DFT results

- Hf₂SeTe₃ (P3m1, trigonal), P = 6 GPa: rev-vdW-DF2 electronic DOS in a window of about ±0.2 eV centered on the Fermi energy 0.387 states/eV per atom
- Ge₇SeTe₆ (R3, rhombohedral): DFT (PBEsol) lowest optical phonon frequency at Γ (imaginary shown as negative) 64.99 cm^-1
- ScInAl2O6 (P-3m1): r2SCAN meta-GGA lowest optical phonon frequency at Γ (imaginary shown as negative) 115.5 cm^-1
- rutile tin dioxide (P4₂/mnm, tetragonal), (110) in-plane biaxial strain of -0.75%: r2SCAN meta-GGA lattice parameter a 4.755 Å, unit-cell edge length c 3.184 Å, theoretical density 6.953 g cm⁻³, ⟨dNN⟩ 2.053 Å, minimum distance from Sn to its nearest neighbors 2.045 Å, d_max from Sn to its first coordination shell 2.065 Å [experiment: unstrained SnO2 (cassiterite, P42/mnm): density = 6.95 g/cm³ (single crystal); unstrained SnO2 (tetragonal, P42/mnm): a = 4.738, c = 3.187 Å]
- Na₂TaNbO₆ (Pmm2, orthorhombic), P = 3 GPa: r2SCAN meta-GGA d_max from O to its first coordination shell 2.076 Å, ΔV/V0 -1.709 %
- Li4V5O12 (P-3): PBE+U ΔHf -2.44 eV atom⁻¹
- MnFePtPd (P4mm): MACE-MPA-0 (machine-learned potential) (remark: not the ground state; without LO-TO splitting) highest-frequency Γ mode without LO–TO splitting 224 cm^-1
- Re₃B (Cmcm, orthorhombic), P = 5 GPa: r2SCAN meta-GGA lattice parameter a 2.886 Å, b-axis lattice constant 9.317 Å, unit-cell edge length c 7.257 Å, theoretical density 19.38 g cm⁻³, ⟨dNN⟩ 2.220 Å, minimum distance from Re to its nearest neighbors 2.206 Å [experiment: Re3B (Cmcm): a = 2.89, b = 9.313, c = 7.258 Å (diffraction, on the paper's own axes); Re3B (Cmcm) at ambient pressure: density = 19.4 g/cm³]
- L10 PtZn, (001) in-plane biaxial strain of -2%: DFT (PBE) lattice strain perpendicular to the (001) planes 2.771 %
- wurtzite zinc selenide (P6₃mc, hexagonal), (0001) biaxial strain, ε∥ = +3%, ε⊥ = 0: WC electron effective mass 0.07 m0 [experiment: unstrained ZnSe (cubic, F-43m): electron mass = 0.16 m_e]
- WMoO6, sheet: r2SCAN+SOC (remark: doubtful) IP 8.51 eV
- rock salt lithium chloride (Fm3̄m, cubic), (110) biaxial strain, ε∥ = +2%, ε⊥ = 0: DFT (PBEsol) elastic strain energy 2.877 meV atom⁻¹, average in-plane stress (σxx + σyy)/2 (tensile > 0) 1.575 GPa
- MnZn₂Te₃ (Cm, monoclinic), +1.6% strain applied along the [100] axis: DFT (PBE) largest local spin magnetic moment μ_spin 4.161 Bohr magnetons, elastic strain energy 1.130 meV atom⁻¹, σ_uniaxial (tensile > 0) 0.753 GPa
- TaNbGa₆ (P4/mmm, tetragonal), (001) in-plane biaxial strain of +3%: r2SCAN meta-GGA atomic volume 16.3 Å³/atom
- ScYBiAlO6 (R3): WC theoretical electronic band gap 2.58 eV
- Cu₂CdSnO₄ (P3̄m1, trigonal), P = 2 GPa: PBE+D3(BJ) lattice parameter a 3.254 Å, unit-cell edge length c 10.88 Å, theoretical density 7.027 g cm⁻³, ⟨dNN⟩ 2.123 Å, minimum distance from Cu to its nearest neighbors 2.047 Å, d_max from Cu to its first coordination shell 2.047 Å
- Ge₂STe (Cm, monoclinic): GW (G0W0 from PBEsol) theoretical electronic band gap 0.56 eV
- L12 trinickel silicide, constrained to the Ni₃Ge lattice: r2SCAN meta-GGA magnetic moment 0.03 μB/atom
- Li2Cu2NCl (Immm), +1.5% biaxial strain in the (010) plane: r2SCAN meta-GGA (remark: doubtful) electron effective mass 0.67 m0
- Sc2SnHfO6 (R-3), at 3 GPa: PET-OMat-S (machine-learned potential) atomic volume 14.0 Å³/atom
- AuCuSnBi (P3m1, trigonal): DFT (PBE) (remark: doubtful) mean Fermi speed 7.782 10⁵ m/s
- La2NiInSb4 (P-4m2): DFT (PBE) lowest optical phonon frequency at Γ (imaginary shown as negative) -58.41 cm^-1
- Ge₃Si₃N₈ (Cc, monoclinic): GLLB-SC theoretical min. direct gap 5.228 eV
- Ba₂CaWO₆ (barium calcium tungstate) (I4/m, tetragonal), (110) in-plane biaxial strain of +2.4%: DFT (PBEsol) (remark: without LO-TO splitting) highest-frequency Γ mode without LO–TO splitting 792 cm^-1 [experiment: unstrained Ba2CaWO6 (I4/m): highest zone-centre phonon = 834 cm⁻¹ (powder, Raman)]